Calculated properties

compound; symmetry; case; functional; remark; result; experiment
(010)-oriented ordered HgS0.5Se0.5 surface; Cm; 8.5 Å slab; DFT (PBEsol); -; E_surf 0.2 J m-2; -
(11-20)-oriented VWCN surface; R3m; 6.0 Å slab; DFT (PBEsol); -; "mean distance to the closest neighbouring atom 1.941 Å; slab thickness between the outermost nuclei 4.625 Å; separation of the closest pair of atoms 1.889 Å"; -
Ga2TeSe; R3m; sheet, 1 layer; r²SCAN+rVV10; doubtful; electron affinity (EA) 4.1 eV; -
ordered Ba0.5Sr0.5TiO3; P4/mmm; -; DFT (LDA); -; ΔE_f -3.5 eV per atom; -
Mo-Co compound MoCo; -; film with its surfaces parallel to the (101) planes, slab thickness ca. 8 Å, Miller indices {111} in the underlying cubic lattice, Ir substitution at the outermost Co positions; r²SCAN+SOC; -; E_vac − E_F 5.3 eV; -
Pt-Ag compound Pt3Ag2; C2/m; (001) slab, 9.0 Å slab; DFT (r2SCAN); -; E_surf 1.3 J m-2; -
monoclinic ZrO2; -; neutral zirconium interstitial, 24-atom supercell; DFT (PBE); -; "computed maximum gap around the Fermi energy 2.489 eV; computed energy gap between occupied and unoccupied states 0.896 eV"; undoped ZrO2 (P21/c): band gap 5.5 eV
YTaO4; I-4m2; (100) surface, 8.0 Å film; DFT (PBE); -; computed direct gap E_g,dir 3.947 eV; bulk YTaO4 (C2/c): band gap 5.0 eV (transmittance)